Simulation summary

ordered In2Te2.5S0.5 [Cm, No. 8] by r2SCAN => average volume per atom 36.0 Å3/atom
WC-type NbN by LDA => average volume per atom 10.5 Å3/atom; vs observed: volume = 10.44 Å³/atom (diffraction)
Sr2SnTiO6 [P4/mmm, No. 123], initialized in the P4/mmm phase by r2SCAN => average volume per atom 12.7 Å3/atom
W3MoSi8 [C2/m], at 2 GPa by PBEsol => average volume per atom 13.3 Å3/atom
In3Al2As2Sb3 [R3m], +2% biaxial strain in the (0001) plane by PET-OMat-S (machine-learned potential) => average volume per atom 32.0 Å3/atom
spinel ZnCr2O4, ε_biax = +2.4% in the (001) plane by rigid-ion Morse (force field) (remark: not the ground state) => average volume per atom 10.6 Å3/atom; vs observed: unstrained ZnCr2O4 (Fd-3m): volume = 10.32 Å³/atom (298 K, diffraction)
HfWO5 [Pmn21, No. 31] by PBE => average volume per atom 14.3 Å3/atom
ordered Ba0.5Ca0.5TiO3 [Fm-3m, No. 225], ε_biax = -1.5% in the (111) plane by rigid-ion Morse (force field) => average volume per atom 11.9 Å3/atom
gamma-GaSe, ε_biax = +2% in the (0001) plane by PET-MAD-S 1.6+D3(BJ) (machine-learned potential) => average volume per atom 25.0 Å3/atom; vs observed: unstrained GaSe (P63/mmc): volume = 24.24 Å³/atom (diffraction)
CaFeOS [Cmc21, No. 36] by CHGNet 0.3.0 (machine-learned potential) (remark: doubtful: it relaxed to a cell whose proportions differ from the given one's by over 8%) => average volume per atom 18.2 Å3/atom; vs observed: CaFeOS (P63mc): volume = 17.29 Å³/atom (293 K, diffraction)
TaNbO5 [P21/m, No. 11], +1.2% uniaxial strain parallel to [010] by PBE => average volume per atom 14.2 Å3/atom
BaFe2ZrO6 [R3] by rigid-ion Morse (force field) => average volume per atom 12.3 Å3/atom
Pb2TiSnO6 [P4/mmm, No. 123] by PBE => average volume per atom 13.3 Å3/atom
MgVAsO6 [Cm], +0.75% uniaxial strain along [001] by PET-MAD-S 1.6 (machine-learned potential) => average volume per atom 12.4 Å3/atom
BaCuO2 [Cmcm] by r2SCAN => average volume per atom 16.5 Å3/atom
Zr3MoN4 [Cmmm], at 6 GPa by r2SCAN => average volume per atom 11.3 Å3/atom
AgGaTe2 [Pmn21, No. 31] by PBE+D3(BJ) => average volume per atom 31.0 Å3/atom; vs observed: AgGaTe2 (I-42d): volume = 29.51 Å³/atom (diffraction)
K2AuAlI6 [P4/mmm, No. 123] by WC => average volume per atom 37.4 Å3/atom
In5Ga3Te8 [C2] by AM05 => average volume per atom 30.8 Å3/atom
Pt3IrGe2Si2 [Pm, No. 6], ε_biax = -1.5% in the (010) plane by PET-MAD-S 1.6 (machine-learned potential) => average volume per atom 15.3 Å3/atom
ordered Mg0.5Zn0.5O [P4/mmm, No. 123] by PBE => average volume per atom 9.9 Å3/atom
ordered Cd0.625Zn0.375S0.125Se0.875 [R3m, No. 160] by PBEsol => average volume per atom 25.5 Å3/atom
BiNbO4 [Cmmm, No. 65] by PET-OMAD-S (machine-learned potential) => average volume per atom 14.1 Å3/atom; vs observed: BiNbO4 (P-1): volume = 13.55 Å³/atom (diffraction)
CsCl-type MgAg by PBEsol => average volume per atom 17.7 Å3/atom; vs observed: volume = 16.85 Å³/atom (diffraction)
zinc-blende BP by PBE => average volume per atom 11.8 Å3/atom; vs observed: volume = 11.77 Å³/atom (diffraction)
HfTi6C7 [R-3m, No. 166], under 12 GPa pressure by GFN1-xTB (tight binding) => average volume per atom 9.7 Å3/atom
HfO2 [P42/nmc, No. 137], ε_biax = -1% in the (001) plane by PBEsol => average volume per atom 10.6 Å3/atom; vs observed: unstrained HfO2 (P21/c): volume = 11.53 Å³/atom (diffraction)
ordered Mo0.5W0.5Se2 [P-6m2, No. 187] by PBE+D3(BJ) => average volume per atom 19.8 Å3/atom
LiCdAsO4 [I-4, No. 82] by PET-OMat-S (machine-learned potential) => average volume per atom 15.1 Å3/atom
Ge3Si3N8 [Pm], -2% biaxial strain in the (001) plane by PET-MAD-S 1.6+D3(BJ) (machine-learned potential) => average volume per atom 11.0 Å3/atom
Na2Si2O5 [P4/mmm, No. 123], ε_biax = +1% in the (100) plane by PBEsol => average volume per atom 9.6 Å3/atom; vs observed: unstrained Na2Si2O5 (P21/c): volume = 12.80 Å³/atom (diffraction)
NbW3Se8 [Pmm2, No. 25] by PBE+D3(BJ) => average volume per atom 20.1 Å3/atom